Simulation summary

With r²SCAN+rVV10, we obtain for Na2TlGdCl6 in #148 a theoretical minimum direct energy gap of 3.58 eV.
Calculations on Tl4V2O7 in P-3m1 with DFT-HSE06 yield a theoretical minimum direct energy gap of 3.29 eV.
With DFT-HSE06, we obtain for Mg3OsH6 in #9 a theoretical minimum direct energy gap of 2.92 eV.
With DFT-r2SCAN, we obtain for VOCl in Pmmn a theoretical minimum direct energy gap of 0.95 eV. In experiments on it, the band gap is 2.0 eV (orthorhombic layered oxyhalide (FeOCl type), optical absorption).
With DFT-HSE06, we obtain for PbSnBr4 in Pmc21 a theoretical minimum direct energy gap of 3.70 eV.
Calculations on NaCuTe in #129 with DFT-HSE06 yield a theoretical minimum direct energy gap of 1.64 eV, a mass per unit volume of 5.16 g/cc and a ΔE vs. competing phases of 8 meV per atom.
Calculations on Tl2Pt3O4 in I4/mmm with DFT-HSE06 yield a theoretical minimum direct energy gap of 0.37 eV.
With DFT-HSE06, we obtain for LaY3O6 in R3 a theoretical minimum direct energy gap of 5.99 eV.
With DFT-HSE06, we obtain for Li3P7 in #160 a theoretical minimum direct energy gap of 2.86 eV.
With DFT-HSE06, we obtain for AlHS2 in #36 a theoretical minimum direct energy gap of 2.83 eV.
With DFT-HSE06, we obtain for Ba2ZnO2Te in #123 a theoretical minimum direct energy gap of 0.94 eV.
Calculations on CdFeOCl3 in #63 with r²SCAN+U yield a theoretical minimum direct energy gap of 2.20 eV.